## CaGaN (P4/nmm)
r2SCAN+rVV10 results
volume: 15.7 Å³/atom
measured: volume 16.05 Å³/atom (diffraction)

## Nb2Se2S (P21/m)
r2SCAN+rVV10 results
volume: 19.3 Å³/atom

## PtSi3P2 (P1)
r2SCAN+rVV10 results
volume: 17.0 Å³/atom

## La4GeSe3 (I4/mmm)
DFT (PBEsol) results
volume: 27.9 Å³/atom

## Sc3S4 (I4/mmm)
DFT (r2SCAN) results
volume: 19.7 Å³/atom

## cubic Laves phase SrIr2
DFT (r2SCAN) results
volume: 19.0 Å³/atom

## Cs3Ca2Br7 (I4/mmm)
DFT (r2SCAN) results
volume: 39.7 Å³/atom

## BiIn24Al7N32 (P1)
HSEsol results
volume: 14.0 Å³/atom